Simulation summary

Ca<sub>3</sub>Mg<sub>3</sub>In<sub>2</sub>Ga [P-62m, #189] was studied in r2SCAN+SOC, where its volume per atom equals 26 Å³/atom.
BaCuZn<sub>2</sub> [Cmcm, #63] was studied in MS1, where its volume per atom equals 23 Å³/atom.
In experiments on TaIr (Pmma), the volume is 15.47 Å³/atom (diffraction). Within DFT (PBEsol), TaIr [P4/nmm, #129] is found to have a volume per atom of 16 Å³/atom.
In experiments on ZnTe (F-43m) at ambient pressure, the volume is 28.22 Å³/atom (diffraction). ZnTe (zinc telluride) [P6<sub>3</sub>/mmc, #194] (at 4 GPa) was studied in DFT (r2SCAN), where its volume per atom equals 27 Å³/atom.
Experiment gives C20H16 (P-1) a volume of 9.36 Å³/atom (143 K, diffraction). Within r2SCAN+D3(BJ), C<sub>20</sub>H<sub>16</sub> [P-1, #2] (remark: doubtful: the cell isn't fully relaxed) is found to have a volume per atom of 9 Å³/atom.
As measured, unstrained ZrB12 (Fm-3m) has a volume of 7.82 Å³/atom (293 K, diffraction). ZrB<sub>12</sub> (zirconium dodecaboride) [Fm-3m, #225] (+2% biaxial strain in the (001) plane) was studied in MACE-MPA-0 (machine-learned potential), where its volume per atom equals 8 Å³/atom.
Within MS1, Hf<sub>2</sub>ZrTiN<sub>4</sub> [Pmmm, #47] is found to have a volume per atom of 11 Å³/atom.
LaYRh<sub>2</sub>In<sub>4</sub> [C2/m, #12] (at 4.5 GPa) was studied in optPBE-vdW, where its volume per atom equals 22 Å³/atom.
Within DFT (r2SCAN), MoPd<sub>2</sub> [Immm, #71] is found to have a volume per atom of 15 Å³/atom.
Within PET-OMAD-S (machine-learned potential), InZr<sub>4</sub>TiN<sub>4</sub> [Cm, #8] is found to have a volume per atom of 14 Å³/atom.
Sc<sub>3</sub>Se<sub>2</sub>S<sub>2</sub> [C2/m, #12] was studied in DFT (r2SCAN), where its volume per atom equals 22 Å³/atom.
NbV<sub>2</sub>Si [Ama2, #40] was studied in PET-MAD-S 1.6 (machine-learned potential), where its volume per atom equals 14 Å³/atom.
Within DFT (r2SCAN), Ga2Al6N4Sb3As [Cm] (+4.5% uniaxial strain along [010]) is found to have a volume per atom of 19 Å³/atom.
Within PET-OMat-S (machine-learned potential), Mn<sub>3</sub>Ir<sub>13</sub> [Amm2, #38] (remark: not the ground state) is found to have a volume per atom of 14 Å³/atom.
CaRhCoP<sub>2</sub> [I-4m2, #119] (at 16 GPa) was studied in PET-OMat-S (machine-learned potential), where its volume per atom equals 14 Å³/atom.
Within DFT (r2SCAN), Ta<sub>4</sub>W<sub>5</sub> [C2/m, #12] is found to have a volume per atom of 17 Å³/atom.